First-principles data

Co3PtNi2 (space group P2/m) (+0.75% uniaxial strain along [010]) was studied in DFT (PBEsol), where its net spin moment equals 1.14 μ_B/atom.

MgLa3Ru (space group Pm-3m) (+1% biaxial strain in the (001) plane) was studied in r²SCAN+rVV10, where its theoretical band gap equals 0.00 eV.

ZrS2 (space group P6_3mc) (+1% biaxial strain in the (0001) plane) was studied in r²SCAN+D3(BJ), where its electron band mass equals 0.74 m_e.

Within MACE-MPA-0 (machine-learned potential), Ba2MgSeO6 (space group Fm-3m) is found to have an isotropic shear modulus μ (Hill approximation) of 68.96 GPa, a Young's modulus (Voigt–Reuss–Hill average) of 173.4 GPa, an elastic stiffness c11 of 173.0 GPa, an elastic stiffness c12 of 91.97 GPa, an elastic stiffness c44 of 98.48 GPa and a Poisson's ratio ν_H in the Hill approximation of 0.257.

MgZn4S3Se2 (space group R3m) was studied in CAM-B3LYP, where its theoretical minimum direct energy gap equals 5.183 eV.

Within DFT (PBEsol), MgTaNi2 (space group P4/mmm) is found to have a theoretical band gap of 0.00 eV.

Within DFT (r2SCAN), CaCdCu4O6 (space group Pmm2) (+0.5% biaxial strain in the (001) plane) is found to have a d_max from O to its first coordination shell of 2.030 Å and an out-of-plane strain normal to (001) of -0.621 %.

Within SevenNet-l3i5 (machine-learned potential), Hf5In2Sn (space group I4/mmm) is found to have an elastic stiffness c44 of 34.89 GPa, a Poisson's ratio ν_H in the Hill approximation of 0.377, a polycrystalline longitudinal sound velocity of 3.355 km/s, a transverse wave speed c_T in a polycrystalline solid of 1.493 km/s and a Debye temperature Θ_D from the average sound velocity of 179.3 K.

Ta (space group Fd-3m) was studied in DFT-LDA, where its volume per atom equals 17.8 Å³/atom. In experiments on Ta (P-421m), the volume is 18.41 Å³/atom (diffraction).

Within DFT (PBEsol), MnAu5 (space group Pmmn) (+2.4% biaxial strain in the (100) plane, other dimensions held) is found to have a net spin moment of 0.72 μ_B/atom.

Within DFT (r2SCAN), 211 MAX phase V2AlC (-2.4% biaxial strain in the (11-20) plane) is found to have an out-of-plane strain normal to (11-20) of 1.603 %.

Within ωB97X, NaLiZnTe2 (space group P3m1) is found to have a theoretical minimum direct energy gap of 5.904 eV.

Sr3FeBi2O9 (space group P-3m1) was studied in DFT (r2SCAN), where its ΔE_f equals -2.00 eV atom⁻¹.

Co4Pd3Ru (space group Immm) was studied in PBEsol+DMFT, where its largest long-lived d-shell local moment in the paramagnetic state equals 1.541 μB, its instantaneous d-shell moment (maximum over sites) equals 1.862 μB and its quasiparticle mass enhancement factor m*/m_b equals 4.206.

CsLuTe2 (space group P6_3/mmc) was studied in BEEF-vdW, where its theoretical minimum direct energy gap equals 1.974 eV.

SrPdAs (space group P-6m2) (on the lattice of BaPdAs) was studied in LAK, where its DOS near E_F (about ±0.2 eV) equals 0.471 states/eV per atom and its mean Fermi velocity ⟨v_F⟩ equals 6.053 10⁵ m/s.

Within r²SCAN+rVV10, BTe (space group Fmm2) (+3.38% shear strain between [010] and [100]) (remark: doubtful) is found to have an electron band mass of 0.36 m_e.

Ga6PAs5 (space group C2) was studied in DFT (PBEsol), where its volume per atom equals 22.2 Å³/atom.

Within r²SCAN+SOC, PbPo (space group F-43m) is found to have a ΔE_f of -0.07 eV atom⁻¹.

Al3N2As (space group I-4m2) (+1.5% biaxial strain in the (001) plane) was studied in DFT (r2SCAN), where its unit-cell parameter a equals 3.485 Å, its lattice constant c equals 13.60 Å, its crystallographic density D_x equals 3.697 g/cm^3, its average nearest-neighbor distance ⟨d_NN⟩ equals 2.028 Å, its shortest bond length from As to its first coordination sphere equals 2.345 Å and its d_max from As to its first coordination shell equals 2.345 Å.

Within rVV10, Co3NiAl4 (space group P3m1) is found to have a transverse wave speed c_T in a polycrystalline solid of 2.905 km/s and a Debye temperature Θ_D from the average sound velocity of 412.9 K.

NpN2 (space group Fm-3m) was studied in hybrid DFT (HSE06), where its DOS near E_F (about ±0.2 eV) equals 0.425 states/eV per atom, its DOS spin polarization near E_F equals 100 % and its max. atomic spin moment m_s equals 1.690 μB.

AuZn5 (space group P2_1/m) (-2.25% biaxial strain in the (010) plane, other dimensions held) was studied in DFT-LDA, where its theoretical band gap equals 0.00 eV.

Ti2ZnGa3 (space group Cmmm) (-1% uniaxial strain along [100]) was studied in DFT (PBEsol), where its DOS near E_F (about ±0.2 eV) equals 0.441 states/eV per atom, its E(ε) − E(0) equals 0.822 meV/atom and its stress along the uniaxial loading direction (positive for tension) equals -1.738 GPa.

Within BEEF-vdW, NbRuFeIn (space group F-43m) (+1.5% biaxial strain in the (001) plane) is found to have a volume per atom of 15.8 Å³/atom.

CoCrF6 (space group R-3) was studied in RPA@r²SCAN, where its ΔE_f equals -2.42 eV atom⁻¹.

Mg4Bi2N (space group I4/mmm) was studied in PET-OMat-S (machine-learned potential), where its elastic stiffness c44 equals 20.45 GPa, its Poisson's ratio ν_H in the Hill approximation equals 0.317, its polycrystalline longitudinal sound velocity equals 3.884 km/s, its transverse wave speed c_T in a polycrystalline solid equals 2.011 km/s and its Debye temperature Θ_D from the average sound velocity equals 243.0 K.

Mg5BeNiSe8 (space group Immm) was studied in hybrid DFT (HSE06), where its theoretical band gap equals 0.61 eV.

Within PBEsol+DMFT, FeRuPt4Ni4 (space group P4mm) (-0.75% biaxial strain in the (110) plane) is found to have a largest long-lived d-shell local moment in the paramagnetic state of 2.468 μB and an instantaneous d-shell moment (maximum over sites) of 2.716 μB.

Within DFT (PBEsol), FeGe2 (space group P4/mmm) (spins ferromagnetic) is found to have a volume per atom of 14.1 Å³/atom.

Within HSE06+D3(BJ), C8H6N2O2S4 (space group P-1) is found to have a theoretical band gap of 1.84 eV.

La6LuSe8 (space group Fm-3m) was studied in hybrid DFT (HSE06), where its lowest q = 0 optical phonon frequency ν_opt (minus sign if imaginary) equals 65.47 cm⁻¹.